First-principles data

* CoCu3 (I4/mmm): DFT-LDA bulk modulus 203 GPa
* hexagonal rubidium beryllium phosphide RbBeP (P6_3/mmc, hexagonal): optPBE-vdW calculated smallest direct gap 0.950 eV
* orthorhombic AlB5N3P3 (Amm2, orthorhombic): r2SCAN+rVV10 density 2.401 g cm⁻³, average nearest-neighbor distance ⟨dNN⟩ 1.616 angstrom, a 6.647 angstrom, lattice parameter b 2.794 angstrom, cell parameter along the c axis 16.08 angstrom, average distance from the P site to its first coordination shell 1.812 angstrom
* Ir4Ru5Ni (P4/mmm): r2SCAN meta-GGA volume per atom 13.6 Å3/atom
* trigonal lithium tin bromide Li2SnBr6 (P-31m, trigonal): HSE06+D3(BJ) calculated electronic band gap 2.72 eV
* tetragonal TiAu4 intermetallic (I4/m, tetragonal), +2% biaxial strain in the (001) plane: optPBE-vdW (remark: doubtful: the average over energy may be far from the value at the Fermi level itself, and can even change the other way) density of states N(E) averaged over approximately EF ± 0.2 eV 0.652 states/eV per atom
* triclinic vanadium selenide V9Se8 (P1, triclinic): r2SCAN meta-GGA a 6.700 angstrom, lattice parameter b 6.758 angstrom, cell parameter along the c axis 6.797 angstrom, density 6.291 g cm⁻³, average nearest-neighbor distance ⟨dNN⟩ 2.477 angstrom, shortest Se–neighbor distance in the first coordination shell 2.417 angstrom
* CsCl-type CoSi, spins alternating (111) planes: WC density of states N(E) averaged over approximately EF ± 0.4 eV 0.908 states/eV per atom, maximum site-projected spin moment 0.000 μ_B
* trigonal magnesium lead tin telluride MgPbSnTe3 (P3m1, trigonal): DFT-LDA volume per atom 29.2 Å3/atom
* tetragonal LaAu4Ga3 intermetallic (P4/mmm, tetragonal): r2SCAN meta-GGA a 4.497 angstrom, cell parameter along the c axis 7.961 angstrom, density 11.71 g cm⁻³, average nearest-neighbor distance ⟨dNN⟩ 2.675 angstrom
* tetragonal Sc5HfAu4 intermetallic (P4/mmm, tetragonal): DFT (PBEsol) bulk modulus 105 GPa
* AuAg5Sn6 (P-3m1): PET-OMat-S (machine-learned potential) volume per atom 24.2 Å3/atom
* tetragonal ordered Mg0.5Cd0.5Ag (P4/mmm, tetragonal): HSE06 hybrid DFT volume per atom 18.8 Å3/atom [measured: Mg0.5Cd0.5Ag (Fm-3m): volume = 18.29 Å³/atom (diffraction)]
* monoclinic C4H7N3S2 (P2_1/c, monoclinic): r2SCAN+D3(BJ) (remark: doubtful: the cells may differ in a second way, such as a distortion that only some of them made, so their differences needn't come from the stated change) volume per atom 10.7 Å3/atom
* tetragonal Nb8Ni intermetallic (I4/mmm, tetragonal): MACE-MPA-0 (machine-learned potential) Voigt–Reuss–Hill shear modulus 33.87 GPa, Young's modulus (Voigt–Reuss–Hill average) 95.74 GPa, elastic stiffness constant C11 258.3 GPa, elastic stiffness constant C12 152.6 GPa, elastic stiffness constant C13 145.1 GPa, elastic stiffness constant C33 258.9 GPa
* tetragonal zirconium tantalum carbide Zr4TaC5 (I4/m, tetragonal): AM05 calculated electronic band gap 0.00 eV